DFT results

monoclinic OsSbSe (space group P21/c), (100) facet, thickness t = 11.7 Å | LDA | conduction band minimum below the vacuum level 4.8 eV
Li2H2SO5 (space group P21) | PBEsol | crystallographic density D_x 2.077 g/cc | average nearest-neighbor distance ⟨d_NN⟩ 1.425 angstrom | cell parameter a 5.474 angstrom | b 4.782 angstrom | unit-cell parameter c 8.161 angstrom | cell angle beta (conventional cell) 106.7 degrees [measured: density = 2.02 g/cm³ (specific gravity relative to water), a = 5.455, b = 4.869, c = 8.176 Å (diffraction, on the paper's own axes)]
vacancy-ordered double perovskite Cs2SnCl6 (space group Fm-3m), (110) surface, 11.0 Å film | PBEsol+D3(BJ) | ionization potential (IP) 6.8 eV
Sb2Te3 (space group Pnma), sheet, 1 layer | PET-OMat-S+D3(BJ) (machine-learned potential) | cleavage energy 0.4 J/m2
CsI, thin film exposing the (110) face, with a thickness of about 10 Å | HSE06 | calculated bandgap energy 4.1 eV
cubic AgAlLi2 (space group F-43m), Pb_Al center, 1/8 substitution | PBEsol | density of states within about 0.4 eV of the Fermi energy 0.324 states/eV per atom
monoclinic Li3PS3Se (space group Cm) | PBE | alloy formation enthalpy from the I-42m parent compounds Li3PS4 and Li3PSe4 2.542 meV per atom
cubic Cu (space group Fm-3m) | LDA | cell parameter a 3.516 angstrom | crystallographic density D_x 9.712 g/cc | average nearest-neighbor distance ⟨d_NN⟩ 2.486 angstrom | minimum atomic pair distance r_min 2.486 angstrom [measured: a = 3.61 Å (cubic), density = 8.93 g/cm³ (fcc)]
PbGe3SSeTe2 (space group Pmm2) | SevenNet-l3i5 (machine-learned potential) | highest Γ-point phonon frequency of the simulation cell 214.8 cm-1
dhcp Al (space group P63/mmc) | LDA | density of states within about 0.2 eV of the Fermi energy 0.396 states/eV per atom | average v_F 13.01 10⁵ m/s
AgAl3, thin film exposing the (010) face, parent-cubic {110} orientation, with a thickness of about 12 Å | PBE | cell parameter a 4.997 angstrom | b 5.027 angstrom | average nearest-neighbor distance ⟨d_NN⟩ 2.796 angstrom | height difference Δz between the highest and lowest atoms 9.895 angstrom
orthorhombic Ag5NiSn2 (space group Pmm2) | PBEsol | cell parameter a 4.624 angstrom | b 5.745 angstrom | unit-cell parameter c 5.170 angstrom | crystallographic density D_x 10.10 g/cc | average nearest-neighbor distance ⟨d_NN⟩ 2.797 angstrom | mean nearest-neighbour (NN) distance of nickel for a coordination number of 12 2.876 angstrom
orthorhombic CHf3N2 (space group Immm), (001) facet, thickness t = 4.8 Å | LDA | density of states within about 0.2 eV of the Fermi energy 0.472 states/eV per atom
monoclinic As2Nb3P4Ta3 (space group Cm) | PBE | density of states within about 0.4 eV of the Fermi energy 0.242 states/eV per atom
trigonal CdH2SnSr (space group P3m1), (11-20) facet, thickness t = 7.1 Å | PBEsol | ionization potential (IP) 4.4 eV
trigonal NbSeTe (space group P-3m1), isolated sheet, 1-layer | PBE+D3(BJ) | average nearest-neighbor distance ⟨d_NN⟩ 2.660 angstrom | height difference Δz between the highest and lowest atoms 3.517 angstrom | cell parameter a 3.532 angstrom
ilmenite NiTiO3 (space group R-3), (0001) surface, 18.4 Å film | PBE | conduction band minimum below the vacuum level 6.9 eV
wurtzite MgTe (space group P63mc), Bi_Te center, (0001)-oriented, in-plane biaxial strain of -0.5%, 1 of 18 sites doped | PBE | substitutional energy 2.7 eV
orthorhombic IrPt2 (space group Immm), (001) facet, thickness t = 8.3 Å | PBE | density of states within about 0.2 eV of the Fermi energy 2.016 states/eV per atom
FeNiB2 (space group Amm2), neutral B vacancy (site 2 of 2), 24-atom cell | PBE | density of states within about 0.4 eV of the Fermi energy 0.477 states/eV per atom | spin polarisation of the electronic states near the Fermi level -13.91 % | net spin magnetic moment per cell 5.655 μ_B | largest atomic spin magnetic moment 1.466 μ_B
monoclinic Al8S3Se3Te2 (space group Cm), isolated sheet, number of layers: 2 | LDA (remark: doubtful) | conduction band minimum below the vacuum level 4.2 eV
trigonal AlHSnSr (space group P3m1), (11-20) facet, thickness t = 8.9 Å | PBEsol | ionization potential (IP) 3.9 eV
orthorhombic LiN3Si2 (space group Cmc21), (110) facet, thickness t = 9.1 Å | PBE+D3(BJ) | ionization potential (IP) 5.6 eV
tetragonal AgLi2Sn2 (space group I41/amd), (001) facet, thickness t = 14.9 Å | PET-OMat-S (machine-learned potential) | surface energy σ 0.9 J/m2